Simulation summary

* Al2AsSb [R-3m, No. 166], (010) facet, film thickness 5.7 Å: optB88-vdW D(E) averaged from about 0.2 eV below to about 0.2 eV above EF 0.707 states/eV per atom
* CrB-type YSi [Cmcm], In substituting for Si, 1 in 16: DFT-r2SCAN substitutional energy 0.89 eV
* S2Se8Sn4Zr [Cm, No. 8], sheet, 2-layer-thick film: rVV10 cleaving energy 0.40 J/m2
* BaGaPt [P4/nmm, No. 129]: HSE12s D(E) averaged from about 0.2 eV below to about 0.2 eV above EF 0.484 states/eV per atom
* Hf2ScZn9 [C2/m, No. 12], (100) facet, film thickness 4.2 Å: DFT-PBEsol work function 4.22 eV
* LaSiTi [P4/nmm, No. 129]: PBEsol+DMFT highest long-lived on-site d-electron moment in the paramagnetic (PM) phase 0.321 μ_B, largest instantaneous d-shell magnetic moment 1.648 μ_B, ratio of the quasiparticle effective mass to the band mass 1.192
* AlCoRh2, (11-20) film, ~8 Å thick: DFT-PBEsol work function 4.50 eV
* ζ′-Au5Sn, Au-site Ta (next to 10 Au and 2 Sn), 1 out of 20: r2SCAN+rVV10 D(E) averaged from about 0.4 eV below to about 0.4 eV above EF 0.334 states/eV per atom
* Pt2Cu2Al [R-3m], Fe substituting for Pt, 1 in 14: DFT-r2SCAN unit-cell parameter a 2.723 Å, c lattice constant 32.05 Å, doped-site bond distance d_avg, averaged over the 12 nearest neighbours 2.719 Å, lattice volume change on a per-atom basis -0.457 %
* ScHf5Si4 [P4/m], neutral Hf vacancy (6-fold site), 40-atom cell, from the pure elements: DFT-PBEsol ΔEf 3.80 eV
* Li2O [Fm-3m]: GW (G0W0@HSE06) calculated largest energy gap near the Fermi level 7.878 eV, calculated HOMO-LUMO gap 7.878 eV; vs experiment: optical gap = 6.6 eV (optical absorption)
* Al6Cu3Ru [P3m1, No. 156]: DFT-r2SCAN unit-cell parameter a 4.123 Å, c lattice constant 10.08 Å
* baddeleyite-type hafnium(IV) oxide, O-site As (3-fold site), 1 out of 16: DFT-HSE06 unit-cell parameter a 5.219 Å, unit-cell parameter b 5.321 Å, c lattice constant 5.241 Å, doped-site bond distance d_avg, averaged over the 3 nearest neighbours 2.554 Å, lattice volume change on a per-atom basis 3.239 %
* GeHfSi2Ti2Zr3 [Amm2, No. 38]: MS-B86bl (remark: doubtful: it includes the strain energy of another functional's geometry) enthalpy of formation -0.76 eV/atom
* InSb3S2Te4 [P1], sheet, 1 layer: HISS electron affinity χ 4.84 eV
* GeNi2SiTi2 [Pmc2_1, No. 26]: r2SCAN+rVV10 mean atomic volume 13.2 Å³/atom